Calculations on cubic Sr2NiMoO6 (strontium nickel molybdenum oxide) in Fm-3m (+1% (001) biaxial strain) with PBEsol yield a maximum atom-resolved spin moment of 1.556 μB, an elastic strain energy of 1.814 meV per atom and an average in-plane normal stress (+ tensile, − compressive) of 2.638 GPa. As measured, unstrained Sr2NiMoO6 (I4/m) has an ordered moment of 1.88 μB (for Ni, 20 K, neutron powder diffraction).
With LAK, we obtain for karrooite (MgTi2O5) in Cmcm a theoretical bandgap of 3.31 eV. In experiments on it, the band gap is 3.6 eV (298 K).
With PBEsol, we obtain for rhombohedral Li4Fe3NiO8 (lithium iron nickel oxide) in R-3m (biaxially strained by -3.6% in the (0001) plane, cell otherwise fixed) an average DOS within approximately ±0.4 eV of the Fermi level of 0.592 states/eV per atom, a spin polarization near E_F of -55.17 %, a maximum atom-resolved spin moment of 1.060 μB and an average in-plane normal stress (+ tensile, − compressive) of -16.72 GPa.
Calculations on cubic BaTiO3 in Pm-3m with r2SCAN (remark: doubtful: it includes the strain energy of another functional's geometry) yield a ΔE (vs. R3m phase) of 4.88 meV per atom.